First-principles data

According to derived from a Pourbaix diagram (r2SCAN+U, with tabulated energies of ions and oxides), Ni12Fe7O24 (nickel iron oxide) (space group No. 12) has a maximum Pourbaix decomposition energy per Ni atom at pH 14 from 0.6 to 1.5 V of 0.29 eV. At the r2SCAN level, VOF (space group No. 14) shows a maximum local moment m_max of 1.53 Bohr magnetons, a magnetic polarization J of 0.00 T and a ferromagnetic stabilization energy relative to the lowest competing magnetic order of -17 meV per magnetic atom. According to PBE, DyBa2SbO6 (space group No. 225) has a compression modulus of 130 GPa. According to PBEsol+DMFT at 600 K with U = 3.3 eV, cubic spinel Fe2CoO4 (u: 3.3, double counting: following, kelvin: 600) has a minimum of the magnetic-ion character at the VBM and at the CBM (DMFT, 0 if gapless or if the gap is set by a wide band) of 59 %. At the r2SCAN+U level, Ni3Fe2O6 (nickel iron oxide) (space group No. 12) shows a computed E_gap of 2.14 eV. According to r2SCAN+U, U5O13 (uranium oxide) (space group No. 47) has a ΔEf of -3.35 eV/atom. According to r2SCAN, Ba2AlPaO6 (barium aluminum protactinium oxide) (space group No. 225) has a density ρ of 7.37 g/cm³, an E_compound − E_competing phases of 12 meV/atom and a cohesive energy of the solid of 6.59 eV/atom. At the PBE level, BaSiOSe2 (space group No. 19) shows a computed E_gap of 2.91 eV. According to PBE, NbBeB (niobium beryllium boride) (space group No. 187) has a ΔEf of -0.67 eV/atom. According to r2SCAN, VCoB (vanadium cobalt boride) (space group No. 63) has a ΔEf of -0.54 eV/atom. At the r2SCAN level, RuP3 (ruthenium phosphide) (space group No. 2) shows a ΔEf of -0.61 eV/atom. At the r2SCAN with spin-orbit coupling in second variation level, double perovskite MoMnBa2O6 shows an orbital magnetic moment of the most magnetic atom (r2SCAN) of 0.003 Bohr magnetons.